Relaxed structures from a DFT study of interstitial Au in GeO2 (P42/mnm)

They can include metastable forms and reference structures, such as a clean host or a free molecule. Learned potentials proposed many of the starting structures, and made any amorphous part.

A periodic cell (AuGe32O64, charge +3), relaxed in r2SCAN with forces of up to 0.29 eV/Å left:
97
Lattice="0 8.8233 -5.7402 8.8233 0 -5.7402 -8.8233 0 -5.7402" pbc="T T T"
O 0.78 7.901 -15.839
O -1.341 7.475 -14.365
O 1.32 5.754 -14.318
O 0.847 3.635 -12.924
O -0.869 5.289 -12.914
Ge -2.173 6.611 -12.911
Ge 2.216 6.636 -12.907
O 5.25 7.945 -12.926
O -3.519 7.973 -12.93
O 0.873 7.981 -12.924
O 1.21 1.622 -11.481
O -1.33 3.058 -11.48
O 3.075 3.118 -11.482
Ge 4.428 4.442 -11.48
Ge -0.025 4.46 -11.48
O 5.735 5.743 -11.481
O -3.069 5.774 -11.482
O 1.347 5.783 -11.482
O -5.611 7.2 -11.48
O 7.343 7.411 -11.481
O -1.361 7.519 -11.481
O 3.075 7.481 -11.481
Ge 4.41 8.817 -11.479
Ge 8.454 8.754 -11.492
Ge -2.226 2.221 -10.051
O 5.29 3.557 -10.05
Ge -2.176 6.606 -10.051
Ge 2.214 6.634 -10.056
O -0.882 0.858 -10.029
Ge 2.21 2.419 -9.988
O -3.53 3.544 -10.049
O 0.85 3.629 -10.039
O -5.249 5.195 -10.035
O -0.868 5.287 -10.047
O 3.557 5.275 -10.029
Ge -6.599 6.406 -9.991
Ge 6.566 6.573 -10.016
O 5.25 7.945 -10.032
O -3.519 7.966 -10.022
O 0.872 7.978 -10.044
O 1.392 1.348 -8.668
O -5.789 7.484 -8.669
Ge 0.008 0.009 -8.596
Ge 4.42 0.007 -8.592
O -3.059 1.358 -8.596
O -5.719 3.078 -8.643
O -1.33 3.076 -8.64
O 3.1 3.088 -8.572
O 7.493 3.083 -8.583
Ge -4.365 4.396 -8.601
Ge -0.03 4.429 -8.603
Ge 4.456 4.403 -8.618
Ge 8.79 4.434 -8.62
O 1.324 5.745 -8.649
O -3.071 5.75 -8.639
O 5.753 5.757 -8.581
O -1.353 7.475 -8.604
O 3.032 7.483 -8.553
Ge 4.416 8.822 -8.624
O -0.826 0.888 -7.188
O 3.552 0.854 -7.178
Ge 2.209 2.199 -7.166
Ge 6.599 2.226 -7.17
Ge -2.141 2.26 -7.204
Ge -6.626 2.423 -7.232
O 5.292 3.547 -7.173
O -3.533 3.554 -7.168
O 0.867 3.556 -7.193
O 3.572 5.202 -7.184
O -5.269 5.272 -7.194
O -0.867 5.275 -7.173
Ge 2.211 6.413 -7.231
Ge -2.257 6.571 -7.207
O -5.179 0.933 -7.123
O 0.745 7.878 -7.148
Au -6.608 0.002 -5.739
Ge 0.014 0.016 -5.742
Ge -4.028 0.085 -5.73
O 5.782 1.315 -5.74
O -2.917 1.423 -5.74
O 1.35 1.351 -5.74
O 3.077 3.049 -5.739
O -1.312 3.09 -5.74
Ge -0.006 4.39 -5.741
Ge 4.446 4.374 -5.741
O 1.343 5.712 -5.739
O -0.826 0.888 -4.296
O 3.551 0.851 -4.297
O -5.143 0.96 -4.331
Ge 2.208 2.197 -4.313
Ge -2.141 2.262 -4.274
O 0.869 3.559 -4.287
O -0.867 5.278 -4.312
Ge 0.003 0.001 -2.891
O -3.047 1.359 -2.878
O 1.388 1.347 -2.813
O -0.883 0.866 -1.461

A periodic cell (AuGe32O64, charge +1), relaxed in r2SCAN with forces of up to 0.30 eV/Å left:
97
Lattice="0 8.8233 -5.7402 8.8233 0 -5.7402 -8.8233 0 -5.7402" pbc="T T T"
O 0.694 7.86 -15.777
Ge -0.016 4.437 -14.348
O 1.343 5.741 -14.316
O -1.396 7.498 -14.338
Ge -0.008 8.82 -14.344
O 0.842 3.59 -12.917
O -0.859 5.304 -12.909
Ge -2.212 6.625 -12.906
Ge 2.217 6.638 -12.911
O -3.54 8.015 -12.913
O 0.851 7.961 -12.915
O 5.232 7.956 -12.926
Au -6.376 8.587 -11.575
O 1.303 1.472 -11.488
O -1.339 3.082 -11.48
O 3.047 3.141 -11.478
Ge -0.007 4.447 -11.48
Ge 4.414 4.441 -11.481
O -3.067 5.749 -11.48
O 5.745 5.747 -11.48
O 1.361 5.771 -11.48
O -5.448 6.909 -11.472
O -1.375 7.517 -11.478
O 3.062 7.499 -11.481
O 7.333 7.475 -11.475
Ge 8.589 8.763 -11.475
Ge -2.201 2.222 -10.057
O 5.287 3.553 -10.053
Ge -2.211 6.622 -10.052
Ge 2.219 6.64 -10.053
O -0.859 0.888 -10.039
Ge 2.22 2.319 -10.012
O -3.537 3.532 -10.046
O 0.842 3.58 -10.046
O -5.286 5.146 -10.006
O -0.859 5.302 -10.05
O 3.57 5.291 -10.034
Ge -6.607 6.458 -10.007
Ge 6.568 6.603 -10.017
O -3.537 8.01 -10.037
O 0.852 7.963 -10.041
O 5.229 7.954 -10.029
O 1.342 5.735 -8.65
O -5.786 7.497 -8.655
Ge -4.404 0.046 -8.617
Ge 4.415 0.042 -8.598
O -2.995 1.349 -8.623
O 1.378 1.328 -8.644
O -5.788 3.123 -8.646
O -1.336 3.102 -8.634
O 3.042 3.11 -8.583
O 7.488 3.104 -8.584
Ge -4.386 4.386 -8.599
Ge -0.017 4.43 -8.614
Ge 4.44 4.377 -8.624
O -3.083 5.755 -8.634
O 5.739 5.755 -8.582
O -1.398 7.498 -8.623
O 3.037 7.489 -8.563
O -5.068 1.14 -7.259
O -0.821 0.893 -7.182
O 3.555 0.877 -7.169
Ge 2.194 2.207 -7.173
Ge 6.619 2.221 -7.162
Ge -6.601 2.34 -7.214
Ge -2.143 2.259 -7.209
O 5.286 3.531 -7.171
O -3.539 3.554 -7.169
O 0.844 3.556 -7.185
O 3.541 5.135 -7.215
O -5.256 5.291 -7.185
O -0.872 5.293 -7.183
Ge 2.224 6.422 -7.217
Ge -2.252 6.604 -7.2
O 0.658 7.845 -7.18
Ge 0.007 0.007 -5.739
Ge 4.41 0.012 -5.738
Ge -4.124 0.173 -5.727
O 1.345 1.345 -5.74
O 5.779 1.327 -5.737
O -2.899 1.42 -5.737
O 3.057 3.049 -5.74
O -1.327 3.11 -5.741
Ge -0.023 4.414 -5.74
Ge 4.421 4.373 -5.737
O 1.314 5.715 -5.74
O -0.82 0.895 -4.295
O 3.553 0.876 -4.307
Ge 2.191 2.207 -4.309
Ge -2.139 2.262 -4.27
O 0.838 3.554 -4.295
O -0.873 5.295 -4.298
O -5.093 1.102 -4.231
Ge -0.014 0 -2.873
O -3.003 1.354 -2.86
O 1.38 1.329 -2.832
O -0.865 0.888 -1.436

A periodic cell (AuGe32O64, charge +2, atomic moments summing to 0.9 μB), relaxed in r2SCAN with forces of up to 0.26 eV/Å left:
97
Lattice="0 8.8233 -5.7402 8.8233 0 -5.7402 -8.8233 0 -5.7402" pbc="T T T"
O 0.748 7.866 -15.802
O 1.335 5.745 -14.319
O -1.371 7.486 -14.35
Ge 0.005 8.82 -14.341
O 0.848 3.63 -12.926
O -0.865 5.299 -12.91
Ge -2.193 6.616 -12.908
Ge 2.219 6.635 -12.91
O 5.241 7.947 -12.925
O -3.541 7.985 -12.917
O 0.862 7.967 -12.917
O 1.218 1.612 -11.486
O -1.331 3.068 -11.48
O 3.069 3.133 -11.479
Ge 4.426 4.44 -11.48
Ge -0.014 4.456 -11.479
O -3.07 5.764 -11.481
O 1.357 5.778 -11.48
O -5.57 7.087 -11.484
O 7.338 7.439 -11.477
O -1.372 7.52 -11.479
O 3.069 7.491 -11.48
Ge 8.531 8.742 -11.479
Au -6.523 8.789 -11.541
Ge -2.208 2.218 -10.055
Ge -2.195 6.612 -10.052
Ge 2.22 6.636 -10.052
O -0.866 0.862 -10.035
Ge 2.209 2.374 -10.002
O -3.533 3.535 -10.048
O 0.849 3.618 -10.037
O 5.289 3.55 -10.049
O -5.259 5.186 -10.026
O -0.865 5.296 -10.049
O 3.569 5.285 -10.03
Ge -6.608 6.436 -10.004
Ge 6.566 6.584 -10.015
O 5.238 7.945 -10.032
O -3.541 7.979 -10.034
O 0.862 7.968 -10.042
O 1.385 1.338 -8.655
O -5.788 7.492 -8.662
Ge -4.404 0.019 -8.622
Ge 4.417 0.02 -8.593
O -3.021 1.348 -8.614
O -5.754 3.104 -8.648
O -1.331 3.086 -8.637
O 3.071 3.098 -8.578
O 7.492 3.089 -8.581
Ge -4.375 4.394 -8.603
Ge -0.025 4.431 -8.608
Ge 4.449 4.389 -8.618
Ge 8.797 4.439 -8.615
O 1.339 5.735 -8.649
O -3.075 5.75 -8.636
O 5.747 5.752 -8.581
O -1.378 7.487 -8.614
O 3.031 7.491 -8.552
Ge -0.001 8.819 -8.62
O -0.82 0.888 -7.186
O 3.557 0.867 -7.173
O -5.107 1.047 -7.204
Ge 2.201 2.202 -7.168
Ge 6.614 2.218 -7.164
Ge -2.143 2.254 -7.208
Ge -6.619 2.397 -7.222
O -3.537 3.549 -7.172
O 5.29 3.534 -7.171
O 0.853 3.551 -7.19
O 3.563 5.175 -7.196
O -5.259 5.282 -7.19
O -0.869 5.283 -7.177
Ge 2.213 6.415 -7.219
Ge -2.253 6.586 -7.204
O 0.71 7.837 -7.17
Ge 0.01 0.011 -5.74
Ge 4.41 0.002 -5.739
Ge -4.082 0.122 -5.729
O 1.35 1.345 -5.74
O 5.785 1.317 -5.738
O -2.906 1.412 -5.737
O -1.322 3.096 -5.741
O 3.065 3.052 -5.739
Ge -0.014 4.395 -5.74
Ge 4.435 4.373 -5.739
O -3.08 5.742 -5.74
O 1.328 5.7 -5.739
O -0.818 0.891 -4.293
O 3.555 0.864 -4.303
O -5.118 1.029 -4.276
Ge 2.199 2.2 -4.312
Ge -2.14 2.256 -4.271
O 0.849 3.55 -4.29
O -0.872 5.283 -4.305
O -3.02 1.349 -2.866
O 1.387 1.339 -2.82
O -0.868 0.862 -1.444

A periodic cell (AuGe32O64, charge +4, atomic moments summing to 0.9 μB), relaxed in r2SCAN with forces of up to 0.23 eV/Å left:
97
Lattice="0 8.8233 -5.7402 8.8233 0 -5.7402 -8.8233 0 -5.7402" pbc="T T T"
O 0.844 7.972 -15.896
O -1.305 7.469 -14.382
O 1.304 5.77 -14.326
Ge 4.417 8.809 -14.322
O -3.5 7.964 -12.952
O 0.835 3.646 -12.925
O -0.87 5.286 -12.918
Ge -2.155 6.605 -12.918
Ge 2.208 6.635 -12.906
O 5.26 7.942 -12.922
O 0.877 7.992 -12.927
O 1.189 1.618 -11.482
O -1.336 3.053 -11.48
O 3.067 3.109 -11.481
Ge -4.362 4.37 -11.481
Ge 4.423 4.449 -11.48
Ge -0.039 4.463 -11.48
O 5.735 5.747 -11.481
O -3.063 5.78 -11.481
O 1.335 5.787 -11.483
O -5.588 7.214 -11.48
O 7.369 7.402 -11.481
O -1.363 7.525 -11.481
O 3.073 7.476 -11.481
Ge 4.408 8.809 -11.48
Ge 8.395 8.802 -11.49
O 5.287 3.559 -10.058
Ge 2.207 6.633 -10.058
O -0.9 0.868 -10.009
Ge -2.244 2.228 -10.044
Ge 2.187 2.448 -9.985
O -3.53 3.547 -10.044
O 0.837 3.64 -10.038
O -5.235 5.187 -10.035
O -0.869 5.284 -10.043
O 3.547 5.272 -10.027
Ge -6.578 6.381 -9.988
Ge -2.157 6.6 -10.044
Ge 6.572 6.568 -10.02
O 5.26 7.942 -10.037
O -3.499 7.957 -10.001
O 0.875 7.989 -10.039
O 1.39 1.357 -8.671
O -5.787 7.475 -8.672
Ge 0.009 0.032 -8.585
O -3.094 1.363 -8.579
O -5.704 3.062 -8.635
O -1.339 3.074 -8.635
O 3.115 3.071 -8.58
O 7.484 3.08 -8.587
Ge -4.358 4.397 -8.592
Ge -0.039 4.429 -8.594
Ge 4.463 4.403 -8.627
Ge 8.783 4.434 -8.629
O -3.061 5.751 -8.635
O 1.309 5.761 -8.64
O 5.762 5.758 -8.585
O -1.315 7.469 -8.585
Ge 4.414 8.801 -8.635
O 3.033 7.474 -8.549
O 3.549 0.844 -7.182
O -0.837 0.89 -7.183
Ge 2.217 2.199 -7.163
Ge 6.581 2.232 -7.177
Ge -2.149 2.263 -7.2
Ge -6.647 2.452 -7.235
O 5.293 3.549 -7.177
O -3.536 3.558 -7.16
O 0.876 3.56 -7.194
O 3.587 5.193 -7.184
O -5.278 5.269 -7.196
O -0.863 5.272 -7.164
Ge 2.235 6.384 -7.234
Ge -2.252 6.567 -7.203
O -5.244 0.861 -7.064
O 0.808 7.949 -7.096
Au -6.613 0.002 -5.741
Ge -3.97 0.03 -5.731
Ge 0.016 0.023 -5.742
O 5.785 1.307 -5.74
O -2.947 1.43 -5.74
O 1.351 1.356 -5.74
O 3.088 3.046 -5.739
O -1.312 3.085 -5.74
Ge 0 4.382 -5.741
O 1.354 5.722 -5.74
O -5.208 0.884 -4.385
O 3.547 0.841 -4.294
O -0.836 0.89 -4.3
Ge 2.215 2.198 -4.315
Ge -2.149 2.264 -4.28
O 0.879 3.563 -4.285
O -0.864 5.274 -4.32
Ge 0.006 0.024 -2.9
O -3.084 1.365 -2.896
O 1.387 1.357 -2.81
O -0.901 0.875 -1.48

A periodic cell (AuGe32O64, charge -1), relaxed in r2SCAN with forces of up to 0.32 eV/Å left:
97
Lattice="0 8.8233 -5.7402 8.8233 0 -5.7402 -8.8233 0 -5.7402" pbc="T T T"
O 0.788 7.9 -15.784
O 3.039 7.5 -14.379
O 1.341 5.746 -14.327
O -1.329 7.442 -14.349
Ge -0.001 8.814 -14.346
O -3.473 7.943 -12.996
O 0.864 3.6 -12.93
O -0.843 5.277 -12.902
Ge -2.176 6.586 -12.922
Ge 2.226 6.64 -12.916
O 0.858 7.957 -12.908
O 5.255 7.956 -12.912
O -1.341 3.086 -11.481
O 3.018 3.2 -11.469
Ge -4.412 4.415 -11.478
Ge 0.026 4.423 -11.476
Ge 4.414 4.443 -11.476
O -3.056 5.759 -11.479
O 1.37 5.776 -11.476
O -5.736 7.131 -11.461
O -1.356 7.496 -11.48
O 3.069 7.496 -11.479
O 7.415 7.454 -11.478
Ge -4.048 8.812 -11.494
Ge 8.668 8.809 -11.463
O 0.837 1.575 -11.409
Ge -2.186 2.218 -10.056
O -3.545 3.542 -10.053
O -0.845 5.287 -10.055
O 5.258 7.951 -10.057
O -0.96 0.783 -9.992
Ge 2.211 2.285 -9.994
O 0.87 3.619 -10.022
O 5.269 3.552 -10.04
O -5.25 5.253 -10.028
O 3.582 5.321 -10.025
Ge -6.663 6.525 -10.033
Ge -2.178 6.597 -10.039
Ge 2.229 6.645 -10.035
Ge 6.601 6.601 -10.028
O -3.489 7.95 -9.982
O 0.859 7.96 -10.045
O 3.764 1.181 -9.75
O -2.942 1.334 -8.651
O -5.854 3.225 -8.692
Ge 4.412 0.03 -8.575
O 1.33 1.356 -8.596
O -1.323 3.104 -8.633
O 7.492 3.097 -8.587
O 2.976 3.193 -8.553
Ge -4.399 4.412 -8.617
Ge -0.003 4.433 -8.6
Ge 4.415 4.402 -8.605
Ge 8.819 4.422 -8.618
O -3.053 5.741 -8.616
O 5.77 5.729 -8.604
O 1.346 5.755 -8.621
O -1.337 7.46 -8.61
O 3.042 7.513 -8.569
Ge 0.005 8.822 -8.607
O -4.971 1.261 -7.535
O -0.838 0.868 -7.171
Ge -2.171 2.241 -7.218
Ge 2.195 2.215 -7.167
Ge 6.629 2.214 -7.168
Ge -6.569 2.324 -7.249
O 0.82 3.536 -7.174
O 5.273 3.541 -7.167
O -3.549 3.563 -7.179
O 3.57 5.249 -7.19
O -5.243 5.314 -7.187
O -0.879 5.278 -7.182
Ge 2.17 6.525 -7.17
Ge -2.221 6.608 -7.19
O 0.772 7.892 -7.163
O 3.556 0.884 -7.133
Au -6.288 0.41 -5.852
Ge 0.007 0.007 -5.737
Ge 4.413 0.021 -5.744
O 5.78 1.343 -5.743
O -2.925 1.389 -5.741
O 1.34 1.35 -5.744
O -1.359 3.096 -5.742
O 3.041 3.094 -5.744
Ge -0.039 4.391 -5.74
O 1.272 5.673 -5.736
O -3.064 5.751 -5.74
O 3.56 0.886 -4.358
O -0.838 0.87 -4.302
Ge -2.172 2.238 -4.268
Ge 2.196 2.214 -4.324
O 0.815 3.531 -4.308
O -0.881 5.272 -4.296
Ge 4.432 0.035 -2.92
O 1.341 1.361 -2.888
O -2.973 1.337 -2.841
O -0.928 0.808 -1.468

A periodic cell (AuGe32O64, atomic moments summing to 0.9 μB), relaxed in r2SCAN with forces of up to 0.24 eV/Å left:
97
Lattice="0 8.8233 -5.7402 8.8233 0 -5.7402 -8.8233 0 -5.7402" pbc="T T T"
O 0.86 7.965 -15.792
Ge -0.019 4.443 -14.352
O 1.329 5.767 -14.325
O -1.334 7.463 -14.348
O 3.059 7.479 -14.342
Ge 0.004 8.821 -14.333
O 0.839 3.62 -12.913
O -0.866 5.292 -12.899
Ge -2.194 6.616 -12.908
Ge 2.216 6.633 -12.899
O -3.5 7.988 -12.929
O 0.861 7.964 -12.902
O 5.262 7.975 -12.905
O -1.336 3.088 -11.475
O 3.042 3.099 -11.461
Ge -4.399 4.401 -11.459
Ge -0.001 4.445 -11.459
Ge 4.413 4.425 -11.475
O -3.068 5.763 -11.47
O 1.351 5.784 -11.468
O 5.748 5.759 -11.476
O -1.358 7.498 -11.466
O 3.073 7.495 -11.474
O 7.423 7.475 -11.462
O -5.601 7.112 -11.406
O 1.046 1.577 -11.338
Ge -2.178 2.233 -10.054
O 5.268 7.962 -10.054
O -0.913 0.828 -9.999
Ge 2.178 2.251 -10.007
O -3.541 3.54 -10.032
O 0.874 3.635 -10.013
O 5.281 3.554 -10.047
O -5.263 5.229 -10.016
O -0.864 5.299 -10.037
O 3.562 5.277 -10.034
Ge -6.633 6.554 -10.008
Ge -2.202 6.612 -10.035
Ge 2.224 6.641 -10.041
Ge 6.595 6.611 -10.028
O -3.514 7.982 -9.988
O 0.86 7.976 -10.036
O -5.854 3.212 -8.673
Ge -4.342 0.043 -8.644
Ge 4.396 0.026 -8.574
O -2.925 1.328 -8.649
O 1.334 1.359 -8.585
O 5.777 1.367 -8.601
O -1.321 3.102 -8.617
O 3.057 3.085 -8.591
O 7.482 3.094 -8.589
Ge -4.4 4.417 -8.602
Ge -0.008 4.438 -8.597
Ge 4.431 4.386 -8.616
O -3.072 5.762 -8.605
O 1.345 5.761 -8.619
O 5.748 5.757 -8.596
O -1.37 7.486 -8.609
O 3.087 7.465 -8.593
O -4.891 1.322 -7.468
O -0.841 0.872 -7.162
O 3.549 0.882 -7.151
Ge -2.171 2.236 -7.201
Ge 2.197 2.222 -7.165
Ge 6.613 2.22 -7.164
Ge -6.627 2.378 -7.228
O 5.286 3.55 -7.161
O -3.537 3.571 -7.176
O 0.858 3.573 -7.171
O 3.561 5.186 -7.19
O -5.272 5.279 -7.164
O -0.871 5.293 -7.172
Ge 2.23 6.445 -7.173
Ge -2.225 6.622 -7.174
O 0.692 7.874 -7.184
Au -6.326 0.117 -6.45
Ge 0.006 0.008 -5.734
Ge 4.412 0.023 -5.737
Ge 8.686 0.007 -5.699
Ge -4.158 0.064 -5.683
O -2.966 1.402 -5.722
O 1.34 1.357 -5.741
O 5.774 1.352 -5.735
O -1.342 3.095 -5.745
O 3.059 3.075 -5.737
Ge -0.027 4.412 -5.737
O 1.3 5.725 -5.725
O -0.859 0.878 -4.306
O 3.559 0.882 -4.324
Ge -2.165 2.248 -4.279
Ge 2.193 2.22 -4.318
O 0.819 3.557 -4.305
O -0.883 5.283 -4.297
O -5.223 0.941 -4.22
Ge -0.038 0.014 -2.881
O 1.311 1.383 -2.893
O -0.889 0.869 -1.436

A periodic cell (AuGe32O64, charge +5), relaxed in r2SCAN with forces of up to 0.29 eV/Å left:
97
Lattice="0 8.8233 -5.7402 8.8233 0 -5.7402 -8.8233 0 -5.7402" pbc="T T T"
O 0.825 7.973 -15.801
Ge 0.003 4.487 -14.363
O 3.017 7.605 -14.394
Ge 0.004 8.808 -14.364
O 1.375 5.778 -14.323
O -1.361 7.527 -14.317
O -3.556 7.917 -12.974
O 0.8 3.594 -12.917
O -0.814 5.336 -12.906
Ge -2.163 6.587 -12.912
Ge 2.179 6.735 -12.915
O 0.823 7.958 -12.912
O 5.272 7.983 -12.921
O 1.361 1.388 -11.478
O -1.367 3.135 -11.477
O 2.948 3.202 -11.477
Ge -4.431 4.432 -11.477
Ge -0.009 4.48 -11.477
Au 4.389 4.677 -11.476
O -3.086 5.797 -11.477
O 1.441 5.751 -11.477
O -5.877 7.476 -11.477
O -1.394 7.536 -11.477
O 3.07 7.545 -11.477
O 7.442 7.533 -11.477
Ge -4.39 8.361 -11.478
Ge 0.033 8.815 -11.477
Ge -2.204 2.245 -10.061
O 5.149 3.407 -10.099
O -5.273 5.331 -10.059
O -0.826 0.922 -10.029
Ge 1.981 2.243 -9.956
O -3.589 3.548 -10.05
O 0.8 3.594 -10.037
O -0.815 5.336 -10.048
Ge -6.676 6.615 -10.022
Ge -2.164 6.587 -10.041
Ge 2.179 6.734 -10.039
Ge 6.663 6.694 -9.994
O -3.556 7.918 -9.981
O 0.822 7.958 -10.042
O 5.272 7.982 -10.033
O 3.608 5.481 -9.893
Ge -4.438 4.442 -8.689
Ge -4.382 0.045 -8.635
Ge 4.442 0.046 -8.579
O 1.377 1.295 -8.57
O -3.022 1.392 -8.56
O -5.801 3.097 -8.569
O 3.022 3.098 -8.646
O -1.366 3.165 -8.634
O 7.458 3.165 -8.58
Ge 0.003 4.487 -8.591
O -3.008 5.699 -8.589
O 5.817 5.699 -8.625
O 1.374 5.778 -8.631
O -1.361 7.527 -8.637
O 3.016 7.606 -8.56
Ge 0.004 8.808 -8.59
Ge 4.386 4.442 -8.526
Ge -6.842 2.243 -7.259
O -5.218 5.479 -7.321
O -0.769 0.879 -7.175
O 3.604 0.934 -7.185
Ge -1.962 2.206 -7.233
Ge 2.213 2.232 -7.15
Ge 6.62 2.246 -7.153
O 0.826 3.547 -7.184
O 5.234 3.548 -7.165
O -0.828 5.337 -7.165
O 3.55 5.331 -7.155
Ge 2.147 6.615 -7.192
Ge -2.161 6.694 -7.219
O 0.824 7.972 -7.153
O -3.676 3.407 -7.114
O -5.168 0.978 -7.025
Ge 4.437 0.046 -5.737
Ge 8.783 0.019 -5.737
O -2.884 1.268 -5.738
O 1.385 1.336 -5.737
O 5.795 1.355 -5.737
Ge -4.426 2.113 -5.738
O -1.371 3.135 -5.737
O 3.037 3.123 -5.737
Ge 0.03 4.46 -5.737
O -2.94 5.838 -5.737
O 1.357 5.751 -5.737
O -5.168 0.978 -4.45
O -0.77 0.879 -4.299
O 3.604 0.934 -4.289
Ge 2.213 2.232 -4.324
O 0.826 3.547 -4.29
O -0.827 5.337 -4.309
Ge -1.963 2.206 -4.242
O 1.377 1.295 -2.904
O -3.022 1.393 -2.914
O -0.827 0.922 -1.445

A periodic cell (AuGe32O64, charge +4, atomic moments summing to 0.9 μB), relaxed in r2SCAN with forces of up to 0.24 eV/Å left:
97
Lattice="0 8.8233 -5.7402 8.8233 0 -5.7402 -8.8233 0 -5.7402" pbc="T T T"
O 0.913 8.021 -15.885
O -1.304 7.454 -14.375
O 1.298 5.791 -14.332
Ge -2.171 6.495 -12.989
O -3.536 7.902 -13.022
O 0.853 3.626 -12.936
O -0.84 5.284 -12.9
Ge 2.202 6.644 -12.907
O 0.83 7.993 -12.904
O 5.251 7.985 -12.933
O 1.247 1.554 -11.481
O -1.318 3.046 -11.481
O 3.043 3.142 -11.481
Ge 0.009 4.421 -11.481
Ge 4.393 4.472 -11.481
O -3.05 5.772 -11.481
O 1.332 5.792 -11.481
O 5.716 5.791 -11.481
O -5.553 7.149 -11.48
O 7.415 7.442 -11.481
O 3.057 7.494 -11.481
O -1.533 7.627 -11.481
Ge -3.165 8.611 -11.48
Ge 8.537 8.815 -11.483
O 5.268 3.586 -10.062
O -0.84 5.284 -10.062
Ge 2.202 6.643 -10.055
O 0.83 7.992 -10.058
O -0.902 0.855 -10.016
Ge -2.236 2.224 -10.049
Ge 2.209 2.411 -9.974
O -3.518 3.57 -10.043
O 0.853 3.625 -10.027
O -5.243 5.203 -10.035
O 3.534 5.289 -10.024
Ge -6.588 6.423 -10.004
Ge -2.172 6.495 -9.973
Ge 6.569 6.618 -10.043
O 5.251 7.985 -10.028
O -3.537 7.901 -9.939
O -5.735 3.104 -8.659
O -5.797 7.489 -8.654
Ge -0.004 0.043 -8.587
Ge 4.358 0.044 -8.591
O -3.093 1.385 -8.583
O 1.32 1.401 -8.617
O 5.732 1.385 -8.638
O -1.33 3.085 -8.641
O 3.086 3.107 -8.561
O 7.493 3.087 -8.581
Ge -4.388 4.404 -8.596
Ge -0.019 4.436 -8.587
Ge 4.435 4.404 -8.625
Ge 8.804 4.436 -8.635
O -3.069 5.734 -8.588
O 5.755 5.734 -8.633
O 1.299 5.789 -8.63
O -1.306 7.454 -8.588
O 3.025 7.489 -8.567
O -0.915 0.87 -7.159
O 3.519 0.87 -7.162
O -5.295 0.986 -7.212
Ge 2.201 2.233 -7.163
Ge 6.587 2.225 -7.172
Ge -2.179 2.321 -7.213
Ge -6.616 2.411 -7.247
O -3.555 3.585 -7.159
O 0.866 3.589 -7.177
O 5.306 3.57 -7.178
O 3.582 5.204 -7.186
O -5.29 5.288 -7.198
O -0.889 5.278 -7.169
Ge 2.234 6.423 -7.217
Ge -2.254 6.617 -7.179
O 0.905 8.018 -7.082
Au -6.384 0.032 -5.74
Ge 4.402 0.005 -5.74
Ge 0.059 0.093 -5.741
O 5.762 1.342 -5.74
O 1.327 1.408 -5.74
O -3.082 1.498 -5.74
O -1.326 3.087 -5.741
O 3.077 3.066 -5.74
Ge -0.022 4.422 -5.741
Ge 4.44 4.367 -5.741
O 1.32 5.748 -5.74
O -0.915 0.869 -4.322
O 3.518 0.869 -4.318
O -5.29 0.99 -4.265
Ge 2.201 2.233 -4.318
Ge -2.179 2.321 -4.269
O 0.866 3.59 -4.304
O -0.89 5.278 -4.313
Ge -0.005 0.041 -2.895
Ge 4.357 0.043 -2.889
O 1.32 1.401 -2.865
O -0.903 0.857 -1.467

A periodic cell (AuGe32O64, charge +1), relaxed in r2SCAN with forces of up to 0.23 eV/Å left:
97
Lattice="0 8.8233 -5.7402 8.8233 0 -5.7402 -8.8233 0 -5.7402" pbc="T T T"
O 0.845 7.953 -15.789
O 1.332 5.774 -14.356
Ge -0.013 8.814 -14.358
Ge -0.037 4.451 -14.322
O -1.36 7.473 -14.35
O 0.87 3.652 -12.891
O -0.884 5.289 -12.903
Ge -2.212 6.604 -12.923
Ge 2.206 6.628 -12.925
O -3.543 7.948 -12.892
O 5.26 7.93 -12.947
O 0.854 7.966 -12.919
O 1.326 1.342 -11.464
O -1.333 3.078 -11.494
Ge -4.39 4.428 -11.494
Ge -0.019 4.428 -11.471
O 1.352 5.739 -11.509
O -3.079 5.753 -11.487
O -5.777 7.479 -11.494
O -1.397 7.479 -11.496
O 3.056 7.487 -11.453
Ge -0.049 8.81 -11.507
Ge 4.502 8.795 -11.529
Ge 8.804 8.806 -11.47
Ge -2.184 2.22 -10.068
Ge 2.188 2.203 -10.05
O -3.565 3.542 -10.054
O 5.266 3.54 -10.051
O 0.861 3.565 -10.053
O -5.302 5.247 -10.061
O 3.553 5.214 -10.063
Ge 2.205 6.478 -10.069
Ge -6.63 6.623 -10.05
Ge -2.237 6.607 -10.062
O 0.673 7.785 -10.086
O 5.31 7.903 -10.059
O -3.577 7.962 -10.059
O -0.863 0.852 -10.047
O -0.87 5.282 -10.049
Ge 6.627 6.582 -10.047
Ge -4.184 0.01 -8.6
O -2.957 1.349 -8.592
O 1.329 1.337 -8.634
O -5.814 3.097 -8.614
O -1.343 3.081 -8.623
O 3.058 3.053 -8.622
O 7.467 3.072 -8.609
Ge -4.415 4.419 -8.619
Ge -0.01 4.402 -8.622
Ge 4.413 4.393 -8.611
O -3.091 5.741 -8.628
O 1.337 5.73 -8.607
O 5.75 5.742 -8.609
O 3.137 7.338 -8.617
O -1.425 7.442 -8.609
O -5.763 7.476 -8.621
Ge -0.202 8.794 -8.557
O 3.554 0.847 -7.179
O -5.244 0.875 -7.201
O -0.869 0.856 -7.186
Ge -2.176 2.229 -7.166
Ge 2.185 2.184 -7.224
Ge 6.614 2.217 -7.184
O -3.567 3.532 -7.196
O 5.269 3.547 -7.18
O 0.843 3.57 -7.182
O -5.271 5.272 -7.178
O -0.888 5.272 -7.202
O 3.552 5.258 -7.18
Ge -2.243 6.581 -7.173
Ge 2.196 6.585 -7.17
O 0.831 7.955 -7.195
Ge -6.67 2.249 -7.139
O 5.82 1.345 -5.772
O -3.065 1.351 -5.751
O 1.269 1.419 -5.809
O 3.062 3.108 -5.816
Ge -4.41 4.383 -5.758
Ge -0.049 4.457 -5.773
Ge -4.431 0.014 -5.741
O -5.763 3.055 -5.742
O -1.35 3.078 -5.735
O -3.078 5.726 -5.745
O 1.323 5.763 -5.747
O -1.349 7.428 -5.746
O 3.996 1.034 -4.394
Ge 2.144 2.525 -4.404
O -0.89 0.842 -4.314
O -5.285 0.864 -4.314
Ge -2.224 2.208 -4.308
O 0.79 3.642 -4.317
O -0.882 5.273 -4.301
Au 2.235 0.399 -3.649
Ge -4.426 0.006 -2.889
O -3.073 1.345 -2.88
O 0.899 1.59 -2.594
O -1.011 0.758 -1.373
